Computed values

r2SCAN+SOC run on MoW2TaP4 (space group Amm2, #38) finished: formation energy = -0.6 eV per atom
rVV10 run on I2Br (space group C2, #5), [010] axis strained uniaxially by +3% finished: volume = 39 Å³ per atom
r2SCAN+rVV10 run on Mg2Si2PSb3 (space group C2) finished: hole mass (harmonic mean over directions) = 0.235 m_e
PBEsol run on Mg3Zn3S2Se4 (space group Cm) finished: volume = 23 Å³ per atom
PBEsol run on InZnAu4La (space group I-4m2, #119), same cell size and shape as SrAu4ZnIn finished: resistivity at 300 K = 25 μΩ cm
r2SCAN run on Ru2Pt (space group P-6m2) finished: density of states within about 0.2 eV of the Fermi level = 1.001 states/eV per atom
r2SCAN run on TlMgRbF4 (space group I4mm, #107), (001) biaxial strain, ε = +2.4% finished: lowest optical phonon at the zone centre (negative if imaginary) = 46.88 cm⁻¹, mean electronic relative permittivity = 2.577, long-wavelength refractive index (mean over directions) = 1.605, birefringence (extraordinary less ordinary index) = -0.045
r2SCAN+rVV10 run on bismuth tantalate (space group I41/a, #88) finished: computed band gap = 3.7 eV [lab value: BiTaO4 (phase not stated): band gap 2.7 eV]
PET-OMat-S (machine-learned potential) run on clausthalite (lead(II) selenide) finished: volume = 30 Å³ per atom [lab value: volume 28.67 Å³/atom (298 K, diffraction)]
r2SCAN run on ZnRu4La2Ge3 (space group P-4m2, #115) finished: formation energy = -0.5 eV per atom
BEEF-vdW run on NbTiGe2Si2 (space group F222, #22) finished: density of states within about 0.2 eV of the Fermi level = 0.304 states/eV per atom
BEEF-vdW run on Pb2Tl2S3 (space group C2/m, #12) finished: computed smallest direct gap = 1.105 eV